Within HSE06, Pca2₁ Hf0.5Zr0.5O2 with 3.12% Ca on cation sites, compensated by vacancies on 1.56% of O sites (zero external stress, random alloy modelled by one Zr16Hf15CaO63 SQS) (remark: not checked against measurements) is found to have a calculated band gap (counting any defect levels) of 5.17 eV.
Within r²SCAN, wurtzite AlN with Zn on 6.25% of the cation sites and compensating vacancies on 2.08% of the N sites (stress-free, one quasi-random Al45Zn3N47 cell) (remark: the same calculation in HSE06 missed its lab check) is found to have a calculated band gap (counting any defect levels) of 1.82 eV.
Within HSE06 on r2SCAN+rVV10 geometries, tetragonal (P42/nmc) HfO2:Gd with Gd at a cation-site fraction of 6.25% and compensating V_O at an O-site fraction of 1.56% (zero external stress, random alloy modelled by one Hf30Gd2O63 SQS) (remark: not checked against measurements; 4f levels left out) is found to have a calculated band gap (counting any defect levels) of 6.14 eV.
antipolar orthorhombic (Pbca) HfO2 with Ce on 6.25% of the cation sites (clamped to the polar phase's (001) plane at +2% biaxial strain, in its own lowest orientation, one quasi-random Hf30Ce2O64 cell) was studied in HSE06 on r2SCAN+rVV10 geometries (remark: not checked against measurements), where its calculated band gap (counting any defect levels) equals 4.04 eV.
Pca2₁ Hf0.5Zr0.5O2 with 6.25% Ga on cation sites, compensated by vacancies on 1.56% of O sites ((111) film, in-plane biaxial strain -1%, a single quasi-random Hf15Zr15Ga2O63 configuration) was studied in HSE06 on r2SCAN+rVV10 geometries (remark: not checked against measurements), where its calculated band gap (counting any defect levels) equals 5.21 eV.
Pca2₁ ZrO2 with 3.12% Ca on cation sites, compensated by vacancies on 1.56% of O sites ((111) film, in-plane biaxial strain -2%, a single quasi-random Zr31CaO63 configuration) was studied in HSE06 on r2SCAN+rVV10 geometries (remark: not checked against measurements), where its calculated band gap (counting any defect levels) equals 5.08 eV.
Within HSE06 on r2SCAN+rVV10 geometries, monoclinic (P21/c) ZrO2 (clamped to the polar phase's (001) plane at -1% biaxial strain, in its own lowest orientation) (remark: not checked against measurements) is found to have a calculated band gap of 5.33 eV.
Ruddlesden-Popper Sr5Ti4O13 ((001) film at -2% biaxial strain, space group Ccce) was studied in DD-PBE0 on r2SCAN+rVV10 geometries (remark: not checked against measurements), where its calculated band gap equals 3.58 eV.
polar orthorhombic (Pca21) ZrO2 with Sr on 3.12% of the cation sites and compensating vacancies on 1.56% of the O sites (clamped to the polar phase's (111) plane at +1% biaxial strain, in its own lowest orientation, one quasi-random Zr31SrO63 cell) was studied in r²SCAN (remark: not checked against measurements), where its calculated band gap (counting any defect levels) equals 4.00 eV.
Within GGA-PBEsol, tetragonal (P42/nmc) Hf0.5Zr0.5O2 with La on 12.5% of the cation sites, Ge on 6.25% of the cation sites and compensating vacancies on 3.12% of the O sites (stress-free, one quasi-random Hf13Zr13La4Ge2O62 cell) (remark: not checked against measurements; the tetragonal cell is distorted, and is tetragonal only on average) is found to have a calculated band gap (counting any defect levels) of 3.79 eV.
Within HSE06, vacancy-compensated Zn-doped Hf0.5Zr0.5O2 (monoclinic, P21/c) with 9.38% Zn on cation sites and 4.69% vacancies on O sites (zero external stress, random alloy modelled by one Zr15Hf14Zn3O61 SQS) (remark: not checked against measurements) is found to have a calculated band gap (counting any defect levels) of 5.26 eV.
TiO2 (rutile) ((110)-oriented film under -2% biaxial strain, space group Imma) was studied in GGA-PBEsol (remark: not checked against measurements), where its calculated band gap equals 1.95 eV.
Within HSE06 on r2SCAN+rVV10 geometries, rutile TiO2 with 1 O replaced by N and 1 by F in a supercell of 16 formula units (lowest arrangement found, stress-free, space group Fmm2) (remark: not checked against measurements) is found to have a calculated band gap of 3.16 eV.
Within HSE06 on r2SCAN+rVV10 geometries, defect-pyrochlore BaTiO3 (stress-free, space group Cc) (remark: not checked against measurements; the defect-pyrochlore cell is probably only metastable; the defect-pyrochlore cell's phonons weren't tested) is found to have a calculated band gap of 0.89 eV.
Within HSE06, monoclinic (P21/c) ZrO2 with Si on 12.5% of the cation sites, with the dopants filling adjacent cation planes in turn, normal to the polar phase's c axis (stress-free, Zr28Si4O64 cell) (remark: not checked against measurements; the monoclinic phase is strongly distorted) is found to have a calculated band gap (counting any defect levels) of 5.32 eV.
When PbSnO3 (Fd-3m) is measured, the band gap is 2.8 eV (powder, UV-vis diffuse reflectance). Within DD-PBE0 on r2SCAN+rVV10 geometries, rhombohedral PbSnO3 (lead metastannate) (space group No. 161) is found to have a calculated band gap of 2.91 eV.